| compound | space group | system | method | calculated band gap [eV] | experimental value |
|---|---|---|---|---|---|
| BiSeI | Pnma | on the r2SCAN+rVV10 structure | G0W0 from PBE | 2.16 | optical gap = 1.29 eV (roughly, at an unstated temperature, by diffuse reflectance, on a single crystal) |
| Ba2B10O17 | P-1 | - | r2SCAN+D3 | 6.57 | - |
| CaZn2N2 | P-3m1 | on the r2SCAN structure | HSE06 with spin-orbit coupling | 1.89 | band gap = 1.9 eV (crystalline CaZn2N2, powder, 300 K, optical absorption) |
| Cu<sub>2</sub>CsI<sub>3</sub> | Cmcm | - | BEEF-vdW | 2.14 | - |
| γ-Si3N4 | Fd-3m | on the r2SCAN structure | r2SCANh | 4.77 | band gap = 4.8 eV (cubic spinel, powder, soft X-ray absorption and emission spectroscopy) |
| Li<sub>2</sub>Mo<sub>2</sub>O<sub>11</sub>Se<sub>2</sub> | Pmn2<sub>1</sub> | structure from r2SCAN relaxation | r2SCANh | 3.46 | - |
| Tl<sub>2</sub>TeI<sub>6</sub> | P2<sub>1</sub>/c | r2SCAN+rVV10 optimized structure | LC-ωPBE | 5.96 | optical gap = 1.47 eV (optical) |
| RbYTe<sub>2</sub>O<sub>6</sub> | Pnma | - | BEEF-vdW | 3.38 | - |